Crystal & Symmetry & System & Method & Remark & Result & experiment \\
\hline
strontium palladium oxide Sr$_{2}$PdO$_{3}$ & Immm & neutral palladium vacancy defect, 30-atom supercell at +3.6% equibiaxial strain parallel to (001), pure elements as reservoirs & SevenNet-l3i5 (machine-learned potential) & - & formation energy 1.28 eV & - \\
cadmium zinc sulfide CdZn$_{2}$S$_{3}$ & P3m1 & copper on the cadmium site, 1-in-4 replacement & r²SCAN & doubtful: the moment doesn't fit the electron count, so bands are partly filled on this k-mesh & calculated widest gap near the Fermi level 1.680 eV; calculated gap between filled and empty levels 0.000 eV & - \\
BiI$_{2}$LaO$_{2}$ & P4mm & isolated sheet, 3-layer & r2SCAN+rVV10 & doubtful & electron affinity 5.95 eV & - \\
In2Ga2AsP3 & Fmm2 & - & GGA-PBEsol & - & volume 23.3 Å³ per atom & - \\
RbPb2AsBr2 & P-6m2 & - & DFT-LDA & doubtful: the gap is so narrow that the bands may be crossed or inverted & calculated band gap 0.02 eV & - \\
wurtzite mercury telluride & - & (10$\bar{1}$0) face, film 16.0 angstroms in thickness & revPBE & - & ionization energy 4.72 eV & HgTe (F-43m): ionisation energy = 5.5 eV (photoelectric threshold) \\
ordered Sb$_{2}$Se$_{1.5}$S$_{1.5}$ & P2/m & - & r2SCAN+rVV10 & - & volume 25.8 Å³ per atom & - \\
scandium titanium nitride ScTiN$_{2}$ & P4/mmm & - & DFT-LDA & - & density of states within about 0.4 eV of the Fermi level 0.267 states/eV per atom; energy of mixing from ScN and TiN in the Fm-3m structure 20.21 meV/atom; highest zone-centre vibration of the computed cell 628.2 cm⁻¹ & - \\
gallium scandium aluminum oxide Ga$_{2}$ScAlO$_{6}$ & R3 & - & MS2 & doubtful: it includes the strain energy of another functional's geometry & energy of mixing from GaAlO3 and GaScO3 in the R32 structure 2.685 meV/atom & - \\
pyrite-type CdSe2 & Pa-3 & (001) surface, 13.5 Å film & PBE0@PBE & - & calculated band gap 2.08 eV & - \\
β-gallium(II) sulfide & P6$_{3}$/mmc & isolated sheet, 3-layer & PBE+D3(BJ) & - & electron effective mass 0.51 electron masses & - \\
rock-salt cesium fluoride & - & neutral fluorine vacancy defect, supercell of 32 atoms & GGA-PBEsol & - & mean outward shift of the defect site's first shell of neighbours 0.102 Å; largest shift of a host atom 0.102 Å & - \\
orthorhombic magnesium silicon nitride & - & - & HSE06@PBE & - & calculated band gap 5.51 eV & band gap = 5.6 eV (wurtzite-type superstructure, orthorhombic, powder, X-ray absorption and emission spectroscopy) \\
sodium palladium carbide Na$_{2}$PdC$_{2}$ & P$\bar{3}$m1 & (11$\bar{2}$0) face, film 6.7 angstroms in thickness & DFT-LDA & doubtful: it includes the strain energy of another functional's geometry & surface energy 0.52 J/m² & - \\
intermetallic NiAgCu$_{2}$ & P2$_{1}$/m & (010) face, film 6.6 angstroms in thickness & r2SCAN+rVV10 & doubtful: it includes the strain energy of another functional's geometry & surface energy 1.75 J/m² & - \\
BaNb3O6 & R3m & - & r²SCAN & - & density of states within about 0.4 eV of the Fermi level 0.368 states/eV per atom & - \\
PtSSe & P21/m & sheet, 3 layers & PBE+D3(BJ) & - & ionization energy 4.98 eV & - \\
intermetallic AgCu$_{4}$Al$_{5}$ & Cm & - & GGA-PBEsol & - & shortest distance between two atoms 2.383 Å & - \\
intermetallic Co$_{2}$Ni & P$\bar{3}$m1 & (0001) face, film 18.0 angstroms in thickness & GGA-PBEsol & - & mean distance to the nearest neighbour 2.424 Å; distance between the film's outermost nuclei 15.99 Å; shortest distance between two atoms 2.417 Å & - \\
tin hafnium oxide SnHfO$_{3}$ & R$\bar{3}$ & isolated sheet, 2-layer & r2SCAN+rVV10 & - & mean distance to the nearest neighbour 2.087 Å; height between the outermost atoms 11.25 Å; mean spacing of the layers 6.835 Å & - \\
4H-germanium & - & (10$\bar{1}$0) face, H-terminated 3.5 Å slab & r2SCAN+D3(BJ) & - & ionization energy 4.99 eV & - \\
Cd4Mg2S3Se3 & P-3m1 & Br substituting for S (next to 6 Mg), 1 in 9 & GGA-PBE & doubtful & substitution energy -0.25 eV & - \\
intermetallic CaIn$_{2}$ & P6$_{3}$/mmc & (11$\bar{2}$0) face, film 9.7 angstroms in thickness & r²SCAN & - & work function 4.09 eV & - \\
ZnSiCS & R3m & (11-20) surface, 9.9 Å film & PBEsol+D3(BJ) & - & ionization energy 4.88 eV & - \\